DFT results

hybrid DFT (HSE06) run on Cu6Al2B (space group Fm-3m) finished: density of states within about 0.2 eV of the Fermi level = 0.184 states/eV per atom
optPBE-vdW run on MnRh2Ga (space group Fm-3m) finished: density of states within about 0.2 eV of the Fermi level = 0.689 states/eV per atom, mean Fermi velocity = 2.192 10⁵ m/s, spin polarisation near the Fermi level = 81.77 %, largest spin moment on one atom = 3.447 μB
DFT (PBEsol) run on Sr2Zn (space group I4/mmm) finished: formation energy = -0.12 eV per atom
DFT (r2SCAN) run on CoPt3 (space group Pm-3m), -3% biaxial strain in the (001) plane finished: net magnetic moment = 0.75 μB per atom [lab value: unstrained Co0.25Pt0.75 (Pm-3m): saturation moment per atom 0.7 μB]
PET-OMAD-S (machine-learned potential) run on BaMgCu (space group P-6m2) finished: volume = 29.3 Å³ per atom
hybrid DFT (HSE06) run on Be2Si2PBi3 (space group C2) finished: theoretical band gap = 0.77 eV
hybrid DFT (HSE06) run on Ti2In (space group Cmcm) finished: density of states within about 0.2 eV of the Fermi level = 0.508 states/eV per atom
DFT (r2SCAN) run on K2MnCl4Br2 (space group I4/mmm), -1.2% biaxial strain in the (001) plane finished: lowest optical phonon at the zone centre (negative if imaginary) = -31.87 cm⁻¹
r²SCAN+SOC run on ZnHgTe2 (space group P3m1), -1.5% biaxial strain in the (11-20) plane finished: energy relative to the unstrained cell = 3.406 meV/atom, mean in-plane stress, positive in tension = -1.132 GPa
DFT (r2SCAN) run on Ruddlesden-Popper Ba2ZrO4 (space group I4/mmm) finished: volume = 16.9 Å³ per atom [lab value: volume 17.16 Å³/atom (diffraction)]
DFT (PBEsol) run on In2SnTe4S (space group P1) finished: density = 5.176 g/cm³, mean distance to the nearest neighbour = 2.674 Å, lattice constant a = 6.559 Å, lattice constant b = 7.024 Å, lattice constant c = 7.095 Å, mean distance from S to its 2 nearest neighbours = 2.518 Å
hybrid DFT (HSE06) run on Ru2PtNi (space group Cmmm), +0.8% biaxial strain in the (100) plane finished: volume = 13.3 Å³ per atom
DFT (LDA) run on AlB3N4 (space group P-4m2), +1.2% biaxial strain in the (001) plane finished: volume = 6.9 Å³ per atom
WC run on Sr3CaBr8 (space group I4/mmm), +3% uniaxial strain along [001] (remark: without LO-TO splitting) finished: highest zone-center phonon frequency = 167 cm⁻¹
hybrid DFT (HSE06) run on BaAuZn2Sn (space group I4mm) finished: lowest optical phonon at the zone centre (negative if imaginary) = 51.00 cm⁻¹
SCAN+rVV10 run on Sc2Si2Se7 (space group C2/m) finished: volume = 25.8 Å³ per atom
SevenNet-l3i5 (machine-learned potential) run on LiZrIrNi (space group F-43m) finished: lowest optical phonon at the zone centre (negative if imaginary) = 103.7 cm⁻¹
MACE-MPA-0+D3(BJ) (machine-learned potential) run on H2InI3Br2 (space group P1) finished: formation energy = -0.64 eV per atom
N12 run on Sc6RhP2 (space group P-62m) finished: density of states within about 0.2 eV of the Fermi level = 1.407 states/eV per atom
DFT (PBEsol) run on SrRuIrO6 (space group P312) (remark: without LO-TO splitting) finished: highest zone-center phonon frequency = 652 cm⁻¹
BEEF-vdW run on Sr2SnPbSi (space group Pm) finished: density of states within about 0.2 eV of the Fermi level = 0.448 states/eV per atom
DFT (PBEsol) run on B2 NiAl (space group Pm-3m) finished: density of states within about 0.2 eV of the Fermi level = 0.412 states/eV per atom, mean Fermi velocity = 7.037 10⁵ m/s, shear modulus (Hill average) = 79.48 GPa, Young's modulus (Hill average) = 206.9 GPa, elastic constant C11 = 225.2 GPa, elastic constant C12 = 148.2 GPa [lab value: shear modulus 70 GPa (single crystal, aggregate average of measured single-crystal constants), Young's modulus 206 GPa (B2), C11 212 GPa, C12 135.4 GPa (single crystal)]
PET-OMAD-S (machine-learned potential) run on YIn2AlN4 (space group I-4) finished: shear modulus (Hill average) = 43.93 GPa, Young's modulus (Hill average) = 119.3 GPa, elastic constant C11 = 177.2 GPa, elastic constant C12 = 118.8 GPa, elastic constant C13 = 121.7 GPa, elastic constant C33 = 176.2 GPa
rev-vdW-DF2 run on Sb4Se3 (space group R-3m), -2% uniaxial strain along [1-100] finished: lowest optical phonon at the zone centre (negative if imaginary) = 31.21 cm⁻¹
hybrid DFT (HSE06) run on MgCd3Ge2O8 (space group R-3m) finished: theoretical smallest direct gap = 2.739 eV
DFT (r2SCAN) run on BaPd2P2 (space group I4/mmm) finished: resistivity times mean free path, ρλ (along c) = 35.20 10⁻¹⁶ Ω m²
WC run on Sr2HfZrO6 (space group I4/m) finished: mean electron effective mass = 0.66 electron masses
DFT (PBEsol) run on PtGaGe (space group F-43m), on the lattice of CoGaGe finished: density of states within about 0.2 eV of the Fermi level = 0.288 states/eV per atom, mean Fermi velocity = 10.08 10⁵ m/s
DFT (r2SCAN) run on BaSr2Ca3 (space group P4/mmm) finished: volume = 51.2 Å³ per atom
DFT (LDA) run on MgCdInBi (space group Pmmm), -2.4% uniaxial strain along [001] finished: density of states within about 0.2 eV of the Fermi level = 0.415 states/eV per atom, mean Fermi velocity = 9.374 10⁵ m/s, energy relative to the unstrained cell = 1.862 meV/atom, uniaxial stress, positive in tension = -0.892 GPa
DFT (PBEsol) run on TiOsIrIn (space group F-43m) finished: bulk modulus = 241 GPa
r²SCAN+D3(BJ) run on Zr3S3Se2Te (space group Cm), +1.5% biaxial strain in the (001) plane finished: theoretical smallest direct gap = 0.645 eV